Compound & Symmetry & Case & Functional & Remark & Result & measured \\
\hline
(100)-oriented ZrIn₃ surface & #139 & 8.4 Å film & DFT (r2SCAN) & - & density of states within about 0.2 eV of the Fermi level 0.717 states/eV per atom & - \\
(110)-oriented V₄MoMn₅ surface & #123 & 4.0 Å film & hybrid DFT (HSE06) & - & work function 4.61 eV & - \\
1T-NbTe2 & P-3m1 & - & r2SCAN+D3(BJ) & - & volume 26.9 Å³ per atom & NbTe2 (C2/m): volume 26.20 Å³/atom (diffraction) \\
(110)-oriented Ir₃CuAl₄ surface & #123 & 10.5 Å film & DFT-PBEsol & doubtful & density of states within about 0.2 eV of the Fermi level 0.372 states/eV per atom & - \\
Ti2Rh3 & I4/mmm & (001) surface, 7.5 Å film & DFT (LDA) & doubtful: it includes the strain energy of another functional's geometry & surface energy 2.05 J/m² & - \\
HgZn₅Se₂Te₄ & #143 & Bi on the Se site (Bi_Se) (next to 4 Zn), 25% Bi & PBEsol+D3(BJ) & - & calculated widest gap near the Fermi level 0.281 eV; calculated gap between filled and empty levels 0.000 eV & - \\
Ti₄CoCu₃ & #99 & Mg on the Ti site (Mg_Ti) (site 1 of 3), 1 in 16 & DFT-PBEsol & - & density of states within about 0.4 eV of the Fermi level 0.954 states/eV per atom; spin polarisation near the Fermi level -4.56 %; net spin moment of the cell 0.900 μB; largest spin moment on one atom 0.292 μB & - \\
(001)-oriented ScAgTe₂ surface & #113 & 18.2 Å film & hybrid DFT (HSE06) & - & calculated band gap 1.30 eV & - \\
Zr3SSe5 & P3m1 & neutral S vacancy, 36-atom cell, from the pure elements & DFT (LDA) & doubtful: it includes the strain energy of another functional's geometry & defect formation energy 3.98 eV & - \\
B2 cobalt aluminide & - & - & PET-OMat-S (machine-learned potential) & - & bulk modulus 176 GPa & bulk modulus 162 GPa (CsCl type) \\
(001)-oriented SnGeO₄ surface & #12 & 22.3 Å film & DFT (r2SCAN) & - & ionization potential 8.63 eV & - \\
NbVSb4 & Cm & Ta substituting for Nb, 1 in 6 & DFT-PBEsol & - & substitution energy 0.39 eV & - \\
MgZrAu₆ & #12 & Ti on the Zr site (Ti_Zr), 1 in 4 & r2SCAN+SOC & doubtful: it includes the strain energy of another functional's geometry & substitution energy 0.73 eV & - \\
Nb₂W₂S₇Se & #1 & - & HSEsol & - & density of states within about 0.4 eV of the Fermi level 0.342 states/eV per atom & - \\
Mg₁₄InBi & #187 & Ca on the Mg site (Ca_Mg) (next to 1 Bi, 1 In and 10 Mg), 1 in 42 & DFT-PBEsol & - & density of states within about 0.4 eV of the Fermi level 0.428 states/eV per atom & - \\
HfO₂ (hafnia) & #60 & (010) surface plane, 11.4 Å film & hybrid DFT (HSE06) & - & electron affinity 2.13 eV & HfO2 (phase not stated): electron affinity 2.5 eV \\
IrPtSi₄ & #70 & Sb on the Si site (Sb_Si), 1 in 16 & hybrid DFT (HSE06) & - & substitution energy 1.30 eV & - \\
Ag₂RhAu & #65 & - & DFT (r2SCAN) & - & volume 16.5 Å³ per atom & - \\
Sc₅InN₆ & #47 & - & DD-r2SCANH & - & calculated widest gap near the Fermi level 1.541 eV; calculated gap between filled and empty levels 1.541 eV & - \\
SrCaHgP₂ & #36 & - & DFT-PBEsol & - & calculated widest gap near the Fermi level 0.528 eV; calculated gap between filled and empty levels 0.528 eV & - \\
La2In & Pnma & (010) surface, 11.1 Å film & BEEF-vdW & - & density of states within about 0.2 eV of the Fermi level 1.636 states/eV per atom & - \\
Ta₂CrFe & #225 & neutral Ta monovacancy (V_Ta), 32-atom cell & PBEsol+DMFT & - & largest lasting moment of a d shell in the paramagnet 0.372 μB; largest instantaneous moment of a d shell 1.865 μB & - \\
KLaSiS₄ & #4 & - & DFT-PBEsol & - & calculated widest gap near the Fermi level 2.596 eV; calculated gap between filled and empty levels 2.596 eV & - \\
(311)-oriented Cu3Au-type Pt₃Sn surface & - & 6.0 Å film & DFT (LDA) & - & density of states within about 0.2 eV of the Fermi level 0.688 states/eV per atom & - \\
Hg₃Zn₃S₂Se₄ & #156 & neutral S monovacancy (V_S) (next to 4 Hg), 48-atom cell, from the pure elements & DFT-PBEsol & - & defect formation energy 1.28 eV & - \\
Rb2VSe5 & C2 & (001) surface, 4.9 Å film & HISS & not the ground state & net moment 0.12 μB per atom & - \\
Ti₂TaAl₃ & #65 & - & MS-B86bl & doubtful: it includes the strain energy of another functional's geometry & energy of formation -0.36 eV per atom & - \\
MnO₂ (manganese dioxide) & #227 & - & hybrid DFT (HSE06) & not the ground state & largest spin moment on one atom 2.810 μB & MnO2 (rutile, P42/mnm): ordered moment 2.34 μB (for Mn, neutron scattering) \\
(11-20)-oriented SrVZnF₆ surface & #149 & 10.8 Å film & vdW-DF-cx & - & largest spin moment on one atom 2.761 μB & - \\
SrMnNiAs2 & I-4m2 & (100) surface, 4.0 Å film & DFT (LDA) & - & work function 4.37 eV & - \\
LaAu₄ZnAl₂ & #166 & neutral Al on the Au site (Al_Au) (4-fold site), 32-atom cell & optB88-vdW & - & density of states within about 0.4 eV of the Fermi level 0.397 states/eV per atom & - \\
AcLaS₄ & #8 & - & vdW-DF-cx & doubtful: it includes the strain energy of another functional's geometry & energy of formation -1.99 eV per atom & - \\